Ga2AlP2As [I-4m2]
functional: MACE-MPA-0 (machine-learned potential)
shear modulus (Hill average): 41.58 GPa
Young's modulus (Hill average): 106.7 GPa
elastic constant C11: 145.8 GPa
elastic constant C12: 35.98 GPa
elastic constant C13: 63.98 GPa
elastic constant C33: 119.6 GPa

alpha-PbO2-type stannic oxide
functional: PBEsol
density: 6.957 g/cm³
mean distance to the nearest neighbour: 2.045 Å
lattice constant a: 4.752 Å
lattice constant b: 5.759 Å
lattice constant c: 5.258 Å
mean distance from the Sn site to its 6 nearest neighbours: 2.078 Å
observed: a = 4.714, b = 5.727, c = 5.214 Å (powder, X-ray diffraction, on the paper's own axes); SnO2 (cassiterite, P42/mnm): density 7 g/cm³ (synthetic)

L11 NiCu
functional: rev-vdW-DF2
mean Fermi velocity: 3.699 10⁵ m/s

La2ScAlO6 [P-6m2]
functional: PBE
mean electron mass: 1.02 m_e

MoReS3Se [P3m1, no. 156], ε_biax = +0.5% in the (0001) plane
functional: r2SCAN+SOC
density of states within about 0.2 eV of the Fermi level: 0.423 states/eV per atom

Ge4SnC3 [P3m1, no. 156], ε_biax = +1.5% in the (0001) plane
functional: PBE
volume: 16.6 Å³/atom

gadolinium oxyselenide [P-3m1, no. 164], ε_[0001] = +0.75%, uniaxial
functional: SCAN
largest spin moment on one atom: 6.838 μB

ZnSnSeTe [R3m, no. 160]
functional: SevenNet-l3i5 (machine-learned potential)
remark: doubtful: it relaxed to a cell whose proportions differ from the given one's by over 8%
energy of formation: -0.33 eV/atom

La2FeCoSi2 [P-4m2, no. 115], ε_biax = -2.25% in the (001) plane
functional: PBEsol
remark: doubtful: the average over energy may be far from the value at the Fermi level itself, and can even change the other way
density of states within about 0.2 eV of the Fermi level: 0.504 states/eV per atom

ordered Sn0.25Si0.75O2 [P3, no. 143], ε_biax = -1.5% in the (0001) plane
functional: PBE
computed band gap: 3.62 eV

ordered Sn0.5Ge0.5O2 [Pnc2, no. 30], ε_biax = -1.5% in the (001) plane
functional: PBEsol
energy relative to the unstrained cell: 5.857 meV/atom
mean in-plane stress, positive in tension: -5.589 GPa

FePt3 [P4/mmm, no. 123], +2.25% (001) biaxial strain, out-of-plane dimension fixed
functional: PBEsol
mean distance to the nearest neighbour: 2.754 Å
shortest distance from Pt to its first shell of neighbours: 2.754 Å
longest distance from Pt to its first shell of neighbours: 2.800 Å

Co3Ni2Pd [P-3m1, no. 164]
functional: SevenNet-l3i5 (machine-learned potential)
shear modulus (Hill average): 78.52 GPa
Young's modulus (Hill average): 213.6 GPa
elastic constant C11: 385.8 GPa
elastic constant C12: 191.8 GPa
elastic constant C13: 175.4 GPa
elastic constant C33: 433.8 GPa

Hf4ZrC4O [R3m], -0.8% uniaxial strain along [1-100]
functional: MACE-MPA-0 (machine-learned potential)
volume: 12.5 Å³/atom

alpha-gallium orthophosphate [P3_121, no. 152], at 4 gigapascals
functional: LDA
change in volume: -8.136 %

TiNiSi4 [P2/c, no. 13]
functional: PBEsol
shortest distance from Ti to its first shell of neighbours: 2.569 Å
longest distance from Ti to its first shell of neighbours: 2.678 Å

nickel(II) tungstate [Cmmm, no. 65], opposite spins on successive (010) layers
functional: rev-vdW-DF2
net moment: 0.00 μB/atom

cadmium(II) iodide, two-dimensional crystal
functional: PW91
electron affinity: 3.98 eV

InScO3 [P63/mmc], at 3 GPa
functional: PET-OMAD-S+D3(BJ) (machine-learned potential)
volume: 12.3 Å³/atom

WSO6 [P4/mmm, no. 123]
functional: MACE-MPA-0 (machine-learned potential)
volume: 11.8 Å³/atom

Li2FeSe3 [C2/m]
functional: PBEsol
density: 4.901 g/cm³
mean distance to the nearest neighbour: 2.463 Å
lattice constant a: 6.276 Å
lattice constant b: 10.90 Å
lattice constant c: 6.432 Å
β of the conventional cell: 109.1 °

ThGeO4 [I41/a], +1.5% biaxial strain in the (001) plane
functional: LDA
computed smallest direct gap: 3.875 eV

iron [I4/mmm, no. 139], +2% (001) biaxial strain, out-of-plane dimension fixed
functional: PBE
density of states within about 0.4 eV of the Fermi level: 1.396 states/eV per atom
largest spin moment on one atom: 1.671 μB
energy relative to the unstrained cell: 13.72 meV/atom
mean in-plane stress, positive in tension: 10.03 GPa
observed: unstrained Fe (γ (fcc)): ordered moment 0.7 μB (for Fe, precipitates in fcc copper, 1.5-4.6 K, neutron diffraction)

InAl2Bi3 [P3m1, no. 156]
functional: PBEsol
volume: 33.9 Å³/atom

Co3PdB2 [Fmm2], no spin
functional: PBEsol
remark: doubtful
density of states within about 0.4 eV of the Fermi level: 1.268 states/eV per atom

YNi2Si2 [I4/mmm, no. 139], ε_[100] = +0.8%, uniaxial
functional: PET-OMat-S (machine-learned potential)
energy relative to the unstrained cell: 0.536 meV/atom
uniaxial stress, positive in tension: 1.454 GPa

TaNbV2O10 [Pm, no. 6], +2% [010] uniaxial strain, lateral dimensions fixed
functional: MACE-MPA-0 (machine-learned potential)
energy relative to the unstrained cell: 4.183 meV/atom
uniaxial stress, positive in tension: 4.823 GPa

zinc-blende GaBi [F-43m], +1.6% uniaxial strain along [001], other dimensions held
functional: PBEsol
computed band gap: 0.00 eV

Cs2TeBr3I3 [R3m]
functional: PBE
remark: doubtful
mean electron mass: 0.34 m_e

ordered MgS0.5Te0.5 [P3m1, no. 156], ε_biax = -1% in the (0001) plane
functional: PBEsol
remark: without LO-TO splitting
top optical phonon: 366 cm-1

Al2GaP3 [Cc], -1.5% biaxial strain in the (001) plane
functional: HSE06@PBE
computed band gap: 2.17 eV

Zn3SSe2 [P4/nmm, no. 129]
functional: LDA
volume: 19.2 Å³/atom